Within rVV10, WPtS₄ (P2/m) is found to have an energy of formation of -0.42 eV/atom.
Within LAK, a 2D sheet of HfZrS₄ is found to have an ionization energy of 6.82 eV.
Within r2SCAN, ScLuO₃ (P2₁/m) is found to have a mean electron mass of 1.23 m_e.
Within HSE06@PBE, In3Ga2AlP6 (Cm) (+2.25% biaxial strain in the (001) plane, other dimensions held) is found to have a calculated band gap of 1.67 eV.
Within PBEsol, elpasolite K₂NaAlF₆ (+2% biaxial strain in the (110) plane) (remark: without LO-TO splitting) is found to have a top optical phonon of 580 cm-1. In the lab, unstrained K2NaAlF6 (Fm-3m) shows a highest zone-centre phonon of 590 cm⁻¹ (infrared band).
Within PET-OMat-S (machine-learned potential), CuPbP₂ (I-42d) is found to have an elastic constant C44 of 27.77 GPa.
Within PBEsol, HfZr₃N₄ (P-3m1) (P-3m1 order with 25% unlike pairs) is found to have a volume of 11.7 Å³/atom.
Within PBEsol, TaTi₃Si₄ (Pmmm) (-1.5% uniaxial strain along [100]) is found to have a density of states within about 0.2 eV of the Fermi level of 0.568 states/eV per atom, an energy relative to the unstrained cell of 1.561 meV/atom and a uniaxial stress, positive in tension of -2.453 GPa.
BaRhAgAs₂ (I-4m2) (+3% biaxial strain in the (001) plane, other dimensions held) was studied in SevenNet-l3i5 (machine-learned potential), where its energy relative to the unstrained cell equals 18.11 meV/atom and its mean in-plane stress, positive in tension equals 4.021 GPa.
Within SevenNet-l3i5 (machine-learned potential), epsilon-LiV₂O₅ is found to have a volume of 12.3 Å³/atom. Experimentally, LiV2O5 (Cmcm) has a volume of 12.53 Å³/atom (diffraction).
Within HSE06, ScBSb₂ (Pmma) (on the lattice of AlBSb2) is found to have a calculated band gap of 0.00 eV.
Sr₂HfTiO₆ (P4/mmm) (+1.5% uniaxial strain along [110]) was studied in PET-MAD-S 1.6 (machine-learned potential), where its volume equals 13.0 Å³/atom.